Computed values

- wurtzite GaP: DFT-LDA cell volume per atom 20.1 Å^3/atom [experimental value: GaP (F-43m): volume = 20.24 Å³/atom (diffraction)]
- K₅H₄Cl (space group Immm): SevenNet-0 (machine-learned potential) cell volume per atom 25.6 Å^3/atom
- LiZrPdAl (space group F4̄3m): PET-OMAD-S (machine-learned potential) cell volume per atom 15.7 Å^3/atom
- MgCdSnSeS₂ (space group Cm): hybrid DFT (HSE06) cell volume per atom 21.8 Å^3/atom
- rutile VO₂: HSEsol cell volume per atom 9.5 Å^3/atom [experimental value: volume = 9.77 Å³/atom (diffraction)]
- FeAsTe (space group P2₁/c), -3% [010] uniaxial strain: DFT (r2SCAN) cell volume per atom 17.5 Å^3/atom
- Ir4Ru (space group I4/m): MACE-MPA-0 (machine-learned potential) cell volume per atom 14.3 Å^3/atom
- BaHgAsH (space group P4/nmm), -1% (001) biaxial strain: PET-MAD-S 1.6 (machine-learned potential) cell volume per atom 23.2 Å^3/atom
- K₂GaScO₄ (space group P2/m): vdW-DF3-opt1 cell volume per atom 12.8 Å^3/atom
- Hg3SeTe2 (space group P3m1): OFR2 cell volume per atom 32.8 Å^3/atom
- Ca₂La₄Pd₃Pt₃ (space group I4/mmm): DFT (r2SCAN) cell volume per atom 23.5 Å^3/atom
- Sc₆InGa₂S₃ (space group C2/m): r2SCAN+rVV10 cell volume per atom 19.6 Å^3/atom
- TiMoS4 (space group R3m), -0.8% uniaxial strain along [1-100]: rVV10 cell volume per atom 18.8 Å^3/atom
- TiCr₅ (space group C2/m), -1.6% (010) biaxial strain: DFT (r2SCAN) cell volume per atom 11.8 Å^3/atom
- Pb₃Zn₃SeTe₅ (space group P3m1), at 1.5 gigapascals: SOGGA cell volume per atom 32.0 Å^3/atom
- Cd₃ZnSe₄ (space group Cm): N12 cell volume per atom 26.9 Å^3/atom
- Na4Ca4As3P (space group P-43m): optB86b-vdW cell volume per atom 26.9 Å^3/atom
- Ba3InO5 (space group I4/mcm): DFT (PBEsol) cell volume per atom 17.7 Å^3/atom
- Al₄N₂AsSb (space group Pmm2): mBEEF cell volume per atom 16.5 Å^3/atom
- SiC (space group P6̄m2): GFN1-xTB (tight binding) cell volume per atom 16.0 Å^3/atom [experimental value: SiC (24-layer polytype, R3m): volume = 10.37 Å³/atom (diffraction)]
- VIr3 (space group Pmmn): vdW-DF3-opt2 cell volume per atom 13.8 Å^3/atom [experimental value: VIr3 (Pm-3m): volume = 13.85 Å³/atom (diffraction)]
- C49 HfGe₂, -1.5% (001) biaxial strain: hybrid DFT (HSE06) cell volume per atom 17.5 Å^3/atom [experimental value: unstrained HfGe2 (Cmcm): volume = 18.03 Å³/atom (diffraction)]
- NaBiZr₂O₆ (space group R3): hybrid DFT (HSE06) cell volume per atom 13.6 Å^3/atom
- orthorhombic PtGe: HSE12s cell volume per atom 16.2 Å^3/atom [experimental value: volume = 16.14 Å³/atom (diffraction)]
- Nb₃VCN₂ (space group Immm): HSE03 cell volume per atom 11.3 Å^3/atom
- Mg₅PdZn (space group P4/mmm): DFT (r2SCAN) cell volume per atom 19.9 Å^3/atom
- ThNBr (space group P4/nmm): PET-MAD-S 1.6 (machine-learned potential) cell volume per atom 21.8 Å^3/atom
- γ-Mg₂GeO₄: SevenNet-0+D3(BJ) (machine-learned potential) cell volume per atom 10.2 Å^3/atom [experimental value: volume = 10.01 Å³/atom (diffraction)]
- Ca₄Au₄Bi₃As (space group Imm2): optB88-vdW cell volume per atom 26.0 Å^3/atom
- HfTiSnO₆ (space group P312): DFT (r2SCAN) cell volume per atom 11.4 Å^3/atom
- IrCuAl₂ (space group Cmme): r2SCAN+SOC cell volume per atom 13.3 Å^3/atom
- Ca₄TeSeF₄ (space group Cmmm): DFT (PBEsol) (remark: doubtful: it relaxed to a cell whose proportions differ from the given one's by over 8%) cell volume per atom 18.1 Å^3/atom